According to HSE, the point defect Ir_Ru in Na₄RuH₆ (space group R3̄c) (1 out of 4) has a calculated width of the largest electronic gap close to E_F of 2.912 eV and a calculated ε(lowest unoccupied) − ε(highest occupied) of 0.000 eV.
At the BLYP level, Ba₂Sr₂Sb₂O (space group I4/mmm) shows a calculated width of the largest electronic gap close to E_F of 0.824 eV and a calculated ε(lowest unoccupied) − ε(highest occupied) of 0.824 eV.
At the r²SCAN level, a neutral Te-on-Rh antisite in KRhTe2 (space group R-3m) (28-atom cell) shows a calculated width of the largest electronic gap close to E_F of 0.718 eV and a calculated ε(lowest unoccupied) − ε(highest occupied) of 0.000 eV.
At the DD-PBE0 level, M-YTaO₄ (space group C2/c) shows a calculated width of the largest electronic gap close to E_F of 6.343 eV and a calculated ε(lowest unoccupied) − ε(highest occupied) of 6.343 eV. When it is measured, the optical gap is 5.0 eV (single crystal, absorption edge from Tauc plots of polarized transmittance).
According to optB86b-vdW, the neutral point defect Liᵢ in KInP (space group C2/m) (36-atom supercell) has a calculated width of the largest electronic gap close to E_F of 0.484 eV and a calculated ε(lowest unoccupied) − ε(highest occupied) of 0.000 eV.
According to GGA-PBEsol, ordered In₀.₄Ga₀.₆P₀.₈As₀.₂ (space group Imm2) has a calculated width of the largest electronic gap close to E_F of 0.825 eV and a calculated ε(lowest unoccupied) − ε(highest occupied) of 0.825 eV.
According to HSE, Cs substituting for Rb in Rb2AsH (space group Cmcm) (1 in 16) has a calculated width of the largest electronic gap close to E_F of 1.600 eV and a calculated ε(lowest unoccupied) − ε(highest occupied) of 1.600 eV.
According to DSH, the point defect Ga_In in BaInSnH (space group P3m1) (16.7% Ga-doped) has a calculated width of the largest electronic gap close to E_F of 0.806 eV and a calculated ε(lowest unoccupied) − ε(highest occupied) of 0.806 eV.
According to GGA-PBEsol, the neutral point defect V_Te (site 1 of 4) in Cd₇SSe₂Te₄ (space group Cm) (28-atom supercell) has a calculated width of the largest electronic gap close to E_F of 0.812 eV and a calculated ε(lowest unoccupied) − ε(highest occupied) of 0.812 eV.
According to r2SCANh, the neutral point defect V_Se (site 1 of 3) in ordered GaSe₀.₇₅S₀.₂₅ (space group P6̄m2) (48-atom supercell) has a calculated width of the largest electronic gap close to E_F of 1.076 eV and a calculated ε(lowest unoccupied) − ε(highest occupied) of 1.076 eV.
At the r²SCAN level, the point defect Pb_In in cubic double perovskite Cs₂KInCl₆ (1 out of 4) shows a calculated width of the largest electronic gap close to E_F of 2.488 eV and a calculated ε(lowest unoccupied) − ε(highest occupied) of 0.139 eV.
At the SOGGA level, the neutral point defect Frᵢ in Fr₂HCl (space group R3̄m) (28-atom supercell) (remark: doubtful: the moment doesn't fit the electron count, so bands are partly filled on this k-mesh) shows a calculated width of the largest electronic gap close to E_F of 2.455 eV and a calculated ε(lowest unoccupied) − ε(highest occupied) of 0.000 eV.
According to HSE06+D3(BJ), the neutral point defect V_S (site 1 of 4) in ordered W₀.₄Mo₀.₆S₀.₈Se₁.₂ (space group Cm) (30-atom supercell) has a calculated width of the largest electronic gap close to E_F of 0.952 eV and a calculated ε(lowest unoccupied) − ε(highest occupied) of 0.952 eV.
At the r2SCAN+rVV10 level, Ca3MnN3 (space group Cmcm) shows a calculated width of the largest electronic gap close to E_F of 0.440 eV and a calculated ε(lowest unoccupied) − ε(highest occupied) of 0.440 eV.
At the HSE level, PdSi₁₅O₃₂ (space group P1) (remark: doubtful: the cell isn't fully relaxed) shows a calculated width of the largest electronic gap close to E_F of 2.544 eV, a calculated ε(lowest unoccupied) − ε(highest occupied) of 2.152 eV and a maximum site-projected spin moment of 0.778 μB.
According to r²SCAN, the point defect Ta_W in WN₂ (space group Fd3̄m) (1 out of 8) has a calculated width of the largest electronic gap close to E_F of 1.137 eV and a calculated ε(lowest unoccupied) − ε(highest occupied) of 0.000 eV.
At the r2SCAN+D3(BJ)-ATM level, a neutral Sc vacancy in Sc6AlN7 (space group R-3) (28-atom cell) shows a calculated width of the largest electronic gap close to E_F of 1.126 eV and a calculated ε(lowest unoccupied) − ε(highest occupied) of 0.000 eV.
According to HSE06+D3(BJ), Pb substituting for Sn (site 3 of 5) in CdSn5O6 (space group P1) (1 in 15) has a calculated width of the largest electronic gap close to E_F of 0.944 eV and a calculated ε(lowest unoccupied) − ε(highest occupied) of 0.944 eV.
At the DD-r2SCANH level, the neutral point defect K_Na (site 2 of 2) in KNa₂AsI₆ (space group R3) (40-atom supercell) shows a calculated width of the largest electronic gap close to E_F of 4.164 eV and a calculated ε(lowest unoccupied) − ε(highest occupied) of 4.164 eV.
At the DSH level, the neutral point defect Se_Te in SrLaAgSeTe₂ (space group Cmcm) (36-atom supercell) shows a calculated width of the largest electronic gap close to E_F of 2.001 eV and a calculated ε(lowest unoccupied) − ε(highest occupied) of 2.001 eV.
According to HSE, AgSnAsTe3 (space group P21/m) has a calculated width of the largest electronic gap close to E_F of 0.677 eV and a calculated ε(lowest unoccupied) − ε(highest occupied) of 0.677 eV.
According to GGA-PBEsol, Ba substituting for Cs (14-fold site) in Cs5CuAs2 (space group R-3m) (1 in 20) (remark: doubtful: the moment doesn't fit the electron count, so bands are partly filled on this k-mesh) has a calculated width of the largest electronic gap close to E_F of 0.431 eV and a calculated ε(lowest unoccupied) − ε(highest occupied) of 0.000 eV.
According to HSE, the point defect Si_Se in 2H-ZnSe (1 out of 18) has a calculated width of the largest electronic gap close to E_F of 0.872 eV, a calculated ε(lowest unoccupied) − ε(highest occupied) of 0.769 eV, a total magnetic moment per cell of 2 μB and a maximum site-projected spin moment of 0.383 μB. Measurements on undoped ZnSe (wurtzite, P63mc) find a band gap of 2.8 eV (0 K, direct).
At the HISS level, the point defect N_O in Mg₂SiO₄ (space group I4̄2d) (1 out of 24) shows a calculated width of the largest electronic gap close to E_F of 4.530 eV, a calculated ε(lowest unoccupied) − ε(highest occupied) of 4.530 eV, a total magnetic moment per cell of 1 μB and a maximum site-projected spin moment of 0.624 μB. Experiment gives undoped Mg2SiO4 (forsterite, olivine, Pnma) a band gap of 8.8 eV (approximate).